When ordered Hg0.5Zn0.5Se0.5Te0.5 (space group Cc) is calculated with AK13, the reciprocal of the direction-averaged inverse hole effective mass is 0.223 m_e.
When Hf2CB (space group I41/amd) is calculated with r2SCAN, the ρ_calc is 11.95 g/cm3, the mean NN distance is 2.302 Å, the lattice parameter a is 4.730 Å, the cell parameter along the c axis is 9.433 Å and the average distance from the B site to its 6 nearest neighbors is 2.390 Å.
We ran r2SCAN on Ta2CO (space group P-3m1) and found that its electron-phonon resistivity at 300 K is 68.0 μΩ-cm.
We ran r²SCAN+D3(BJ) on copper(III) fluoride (CuF3) (space group C2/m) (-2.4% equibiaxial strain in (001), other strain components zero) and found that its largest on-site spin moment is 1.206 μB, its energy relative to the unstrained structure is 7.202 meV/atom and its avg. in-plane stress (+ = tension) is -4.166 GPa.
We ran rVV10 on ordered In0.75Ga0.25Se0.5S0.5 (space group Cm) (at a pressure of 3 GPa) and found that its atomic volume is 23.3 Å^3/atom.
We ran HSE06 on CrB-type tantalum monoboride (remark: without LO-TO splitting) and found that its highest Γ-point phonon frequency is 608 cm-1.
We ran rVV10 on ZrNb2ReS8 (space group P3m1) (under biaxial strain of -1.6% in the (0001) plane) and found that its energy relative to the unstrained structure is 7.309 meV/atom and its avg. in-plane stress (+ = tension) is -3.523 GPa.
When MnZnGa (space group P4/nmm) is calculated with r2SCAN, the magnetic moment per atom is 1.01 μB per atom.
We ran r2SCAN on Sc2Ru2Al (space group Immm) (under biaxial strain of +1.6% in the (001) plane) and found that its d_max from Al to its first coordination shell is 2.581 Å and its out-of-plane strain normal to (001) is -1.486 %.
We ran r²SCAN0+SOC on ordered Cd0.8Hg0.2Se0.2Te0.8 (space group I-4) (uniaxial [110] strain of -2.4%) and found that its atomic volume is 33.1 Å^3/atom.
We ran PBEsol on ordered Ge0.5Si3.5C (space group R3m) (at a pressure of 2 GPa) (remark: without LO-TO splitting) and found that its highest Γ-point phonon frequency is 754 cm-1.
When Si5C3Ge2 (space group I-4m2) (under biaxial strain of -1.6% in the (001) plane) is calculated with optB88-vdW, the D(E) averaged from about 0.2 eV below to about 0.2 eV above EF is 0.202 states/eV per atom.
We ran HSE06 on La4Pt (space group P2/m) and found that its formation enthalpy is -0.45 eV per atom.
We ran rev-vdW-DF2 on BaPtInSn2 (space group Imm2) and found that its atomic volume is 28.2 Å^3/atom.
We ran HSE06 on MgScRuCu (space group F-43m) and found that its theoretical energy gap is 0.00 eV.
When PdCu2Al (space group F-43m) is calculated with LDA, the D(E) averaged from about 0.2 eV below to about 0.2 eV above EF is 0.324 states/eV per atom and the ⟨vF⟩ is 10.48 10⁵ m/s.
We ran GW (G0W0@HSE06) on NaPt2S3 (space group R-3m) and found that its theoretical energy gap is 2.20 eV.
We ran r2SCAN on RbLaSnBr6 (space group P312) (remark: doubtful: two programs disagree under PBEsol) and found that its theoretical energy gap is 3.44 eV.
When RuAgZnSn (space group F-43m) is calculated with r2SCAN, the D(E) averaged from about 0.2 eV below to about 0.2 eV above EF is 0.532 states/eV per atom and the ⟨vF⟩ is 6.155 10⁵ m/s.
We ran PBEsol on Sc3In2AlN6 (space group Amm2) (remark: doubtful) and found that its mean high-frequency relative permittivity is 9.268 and its polarization-averaged long-wavelength refractive index is 3.044.
We ran SevenNet-0 (machine-learned potential) on calcium metaborate (CaB2O4) (space group Cccm) and found that its atomic volume is 10.1 Å^3/atom. Experiment gives CaB2O4 (Pccn) a volume of 10.35 Å³/atom (diffraction).
When NiTaF6 (space group Fm-3m) is calculated with PBEsol (remark: doubtful: the cell is unstable against strain in DFT), the elastic stiffness c11 is 37.41 GPa, the elastic stiffness c12 is 60.94 GPa and the elastic stiffness c44 is 4.83 GPa.
We ran HSE06 on Cs2PtSTe (space group Imm2) and found that its atomic volume is 34.1 Å^3/atom.
When In3GaSbAs3 (space group Amm2) (+3.6% biaxial strain in the (100) plane) is calculated with HSE06, the theoretical energy gap is 0.00 eV.
When NaPtPS4 (space group I4/mcm) is calculated with optB88-vdW, the electron effective mass is 0.54 m_e.
We ran LDA on ordered PtGe0.5Si0.5 (space group Cm) (remark: doubtful: it relaxed to a cell whose proportions differ from the given one's by over 8%) and found that its formation enthalpy is -0.44 eV per atom.
When GdTeSe2O (space group P4/nmm) (+3.6% shear strain between [100] and [001]) is calculated with r2SCAN (remark: without LO-TO splitting), the highest Γ-point phonon frequency is 454 cm-1.
We ran PET-OMat-S (machine-learned potential) on ZrMo2C (space group P63/mmc) and found that its formation enthalpy is -0.08 eV per atom.
When Ba2TaO4 (space group I4/mmm) is calculated with r²SCAN+D3(BJ), the formation enthalpy is -3.10 eV per atom.
When CaGaTaO5 (space group C2/c) is calculated with MACE-MPA-0 (machine-learned potential), the largest normal-mode wavenumber at the simulation cell's Brillouin-zone center is 867.3 cm-1.
We ran r2SCAN on SrWO3 (space group Pm-3m) and found that its atomic volume is 12.6 Å^3/atom.
When CaRh3GaGe (space group P-6m2) is calculated with PBEsol, the D(E) averaged from about 0.4 eV below to about 0.4 eV above EF is 0.488 states/eV per atom.